C7Si [P3m1, #156] by DFT (r2SCAN) -> mean atomic volume 6.8 Å³/atom
Y2CrMnO6 (yttrium chromium manganese oxide) [P-6m2, #187] by DFT (r2SCAN) -> net magnetization 0.70 μB/atom
zirconium monosilicide [Fm-3m, #225] by SevenNet-l3i5 (machine-learned potential) -> mean atomic volume 19.9 Å³/atom; vs expt.: ZrSi (Cmcm): volume 17.49 Å³/atom (diffraction)
MoFe2B4 (molybdenum iron boride) [Immm, #71] by PET-OMat-S (machine-learned potential) -> mean atomic volume 8.3 Å³/atom; vs expt.: volume 8.47 Å³/atom (diffraction)
SnSiO4 [Cmmm, #65], +3% (010) biaxial strain by DFT (PBE) -> mean atomic volume 10.8 Å³/atom
Li2MnFeO4 (lithium manganese iron oxide) [P2, #3], uniaxially strained by +1.5% along [010] by DFT (PBEsol) -> largest atomic spin magnetic moment 3.570 Bohr magnetons, E_strain 0.664 meV/atom, tension-positive uniaxial stress 1.804 GPa
ReSTe, nanosheet by DFT (PBEsol) -> density of states within about 0.2 eV of the Fermi energy 0.740 states/eV per atom
ZrTi3Se8 (zirconium titanium selenide) [C222, #21] by DFT (PBE) -> mean atomic volume 24.0 Å³/atom
rock salt strontium oxide by PBE+D3 -> Voigt–Reuss–Hill shear modulus 57.67 GPa, Young's modulus (Voigt–Reuss–Hill average) 142.3 GPa, C11 177.3 GPa, C12 44.77 GPa, C44 52.55 GPa; vs expt.: shear modulus 58.7 GPa, Young's modulus 143 GPa (cubic, polycrystal, 293 K, isotropic average from single-crystal data), C11 160.1 GPa (rock salt, single crystal), C12 43.5 GPa (rock salt, single crystal), C44 59.5 GPa (single crystal, 200 K)
Ga6Te3SeS2, nanosheet by HSE06@PBE (remark: doubtful) -> electron affinity 3.68 eV
HfZr3O8 (hafnium zirconium oxide) [P-4m2, #115], +1.5% (001) biaxial strain by DFT (PBE) -> perpendicular strain ε⊥ along the (001) normal -0.562 %
hcp titanium, under biaxial strain of +1% in the (0001) plane, other dimensions fixed by GFN1-xTB (tight binding) -> E_strain 4.795 meV/atom, mean biaxial stress (tension positive) 3.562 GPa
silver pyrovanadate [P-3m1, #164] by DFT (r2SCAN) -> enthalpy of formation -1.29 eV/atom
Lu2InGaO6 (lutetium indium gallium oxide) [P-6m2, #187] by MACE-MPA-0+D3(BJ) (machine-learned potential) -> enthalpy of formation -2.91 eV/atom
Sc2YInO6 (scandium yttrium indium oxide) [R3, #146], +1% (0001) biaxial strain by PET-OMAD-S (machine-learned potential) -> E_strain 2.327 meV/atom, mean biaxial stress (tension positive) 3.057 GPa
In3B2AlSb6 [C222] by SevenNet-0 (machine-learned potential) (remark: doubtful: it relaxed to a cell whose proportions differ from the given one's by over 8%) -> enthalpy of formation 0.16 eV/atom
EuAu3Si (europium gold silicide) [P4/nmm, #129] by PBE+U -> lattice parameter a 6.384 Å, c-axis length 5.334 Å
Ti4AlC2As [P-6m2] by DFT (LDA) -> density of states within about 0.2 eV of the Fermi energy 0.581 states/eV per atom
antifluorite magnesium plumbide by AM05 (remark: without LO-TO splitting) -> highest phonon wavenumber at q = 0 (without LO–TO splitting) 232 cm-1
anatase TiO2 [I41/amd], +2% uniaxial strain along [110] by PET-OMat-S+D3(BJ) (machine-learned potential) -> lowest optical-branch frequency at the BZ center (negative for an imaginary mode) 96.80 cm-1
Y3BiO4Se2 [Amm2, #38], -1% (010) biaxial strain by DFT (r2SCAN) -> lattice parameter a 5.370 Å, b 5.458 Å, c-axis length 11.98 Å, crystal density 6.596 g/cm³, mean nearest-neighbour (NN) spacing 2.424 Å, minimum first-shell coordination distance d_min of Y 2.221 Å
V5Bi3O14 (vanadium bismuth oxide) [Cm, #8] by DFT (r2SCAN) -> net magnetization 0.09 μB/atom
tetragonal zirconium oxysulfide [P4/nmm, #129], -1.2% (110) biaxial strain by DFT (PBEsol) -> directionally averaged hole effective mass (harmonic mean) 0.464 m₀, E_strain 4.504 meV/atom, mean biaxial stress (tension positive) -4.569 GPa
B2 AgGd by DFT (LDA) -> enthalpy of formation -0.32 eV/atom